Computed values

[PBE] CdCaO₂ [No. 115] (remark: doubtful): harmonic mean of the directional hole effective masses = 2.194 m_0
[PBE] BaPbTiSnO₆ [No. 131], -2.4% uniaxial strain along [001] (remark: doubtful): harmonic mean of the directional hole effective masses = 1.780 m_0
[PBE] ZnGeO2 [P4mm] (remark: doubtful): harmonic mean of the directional hole effective masses = 1.022 m_0
[PBEsol] KInP₂S₇ [No. 5], -1.5% biaxial strain in the (010) plane (remark: doubtful): harmonic mean of the directional hole effective masses = 1.037 m_0
[PBE] germanium(IV) nitride [No. 220], +0.75% biaxial strain in the (111) plane: harmonic mean of the directional hole effective masses = 1.494 m_0
[PBE] CdZnTe₂ [No. 160], -1.2% biaxial strain in the (0001) plane: harmonic mean of the directional hole effective masses = 0.158 m_0, strain energy = 2.437 meV/atom, average in-plane stress (tensile positive) = -0.906 GPa
[PBE+D3(BJ)] Sb4Se3Te3 [Pmn21], -1% biaxial strain in the (010) plane (remark: doubtful: the gap is so narrow that the bands may be inverted): harmonic mean of the directional hole effective masses = 0.951 m_0
[rev-vdW-DF2] orthorhombic germanium monosulfide [No. 62], -1.2% biaxial strain in the (100) plane: harmonic mean of the directional hole effective masses = 0.451 m_0, strain energy = 2.291 meV/atom, average in-plane stress (tensile positive) = -1.362 GPa [expt.: unstrained GeS (orthorhombic layered, Pnma): hole mass 1.59 m_e (along b, 77 K, ARPES)]
[rSCAN] MgCdSn₂O₆ [No. 146], +2% biaxial strain in the (0001) plane (remark: doubtful): harmonic mean of the directional hole effective masses = 2.261 m_0
[revPBE+D3(BJ)] orthorhombic zinc tin nitride [No. 33]: harmonic mean of the directional hole effective masses = 0.170 m_0
[WC] tin carbide [No. 186], -3% uniaxial strain along [1-100]: harmonic mean of the directional hole effective masses = 0.205 m_0, strain energy = 10.51 meV/atom, applied uniaxial stress (σ > 0 for tension) = -6.814 GPa
[PBE] MgZnSi₂O₆ [No. 146]: harmonic mean of the directional hole effective masses = 2.229 m_0
[PBE+D3(BJ)] ScB7N8 [Cm], +3% uniaxial strain along [010] (remark: doubtful): harmonic mean of the directional hole effective masses = 2.005 m_0
[LDA] Pb2ScTaS6 [Pmma]: harmonic mean of the directional hole effective masses = 0.843 m_0
[mBJ] SnGeS₄ [No. 164], +1.12% shear strain between [11-20] and [0001]: harmonic mean of the directional hole effective masses = 0.986 m_0
[r2SCAN+D4] MgS [P63mc], +3% biaxial strain in the (0001) plane, other dimensions held: harmonic mean of the directional hole effective masses = 0.743 m_0
[PBE] CsBi [P21/c], +2.25% shear strain between [001] and [010]: harmonic mean of the directional hole effective masses = 0.519 m_0, strain energy = 0.402 meV/atom, shear stress σ_s = 0.114 GPa
[PBEsol] Pb₃Ti₂SnO₉ [No. 123], at 6 GPa (remark: doubtful): harmonic mean of the directional hole effective masses = 0.447 m_0
[WC] GeZrSi₂O₈ [No. 119]: harmonic mean of the directional hole effective masses = 1.940 m_0
[LDA] gallium(II) selenide [No. 187]: harmonic mean of the directional hole effective masses = 0.157 m_0 [expt.: hole mass 1.1 m_e (epsilon (AB stacking), in the basal plane, 85 K, ARPES)]
[LDA] Zn₃SeTe₂ [No. 119], +2.4% uniaxial strain along [001], other dimensions held: harmonic mean of the directional hole effective masses = 0.156 m_0
[RPBE] B3 aluminum arsenide, +1.6% biaxial strain in the (110) plane: harmonic mean of the directional hole effective masses = 0.208 m_0, strain energy = 5.708 meV/atom, average in-plane stress (tensile positive) = 2.140 GPa
[WC] Cd2HgF6 [P-3m1]: harmonic mean of the directional hole effective masses = 2.781 m_0
[r2SCAN] CsAsI₄ [No. 65] (remark: doubtful): harmonic mean of the directional hole effective masses = 1.020 m_0
[PBE+D3(BJ)] K₂NaCl₃ [No. 139], -3% biaxial strain in the (001) plane: harmonic mean of the directional hole effective masses = 1.725 m_0, strain energy = 10.37 meV/atom, average in-plane stress (tensile positive) = -1.992 GPa
[PBE] In₂Ga₅P₇ [No. 160], +0.75% biaxial strain in the (0001) plane: harmonic mean of the directional hole effective masses = 0.197 m_0, strain energy = 1.112 meV/atom, average in-plane stress (tensile positive) = 1.145 GPa
[PBE+D3] BaCaF₄ [No. 166], +1.5% biaxial strain in the (11-20) plane (remark: doubtful): harmonic mean of the directional hole effective masses = 3.402 m_0
[LDA] SrAl₂TiO₆ [No. 123]: harmonic mean of the directional hole effective masses = 0.620 m_0
[PBEsol] In₂GeSiO₇ [No. 8] (remark: doubtful): harmonic mean of the directional hole effective masses = 2.343 m_0
[r2SCAN] Mg₂STe [No. 123], at 2 GPa (remark: doubtful): harmonic mean of the directional hole effective masses = 0.394 m_0
[optB88-vdW] Ga₂InBN₄ [No. 156]: harmonic mean of the directional hole effective masses = 0.585 m_0
[LDA] GeSb₂Se₄ [No. 160] (remark: doubtful: the gap is so narrow that the bands may be inverted): harmonic mean of the directional hole effective masses = 0.221 m_0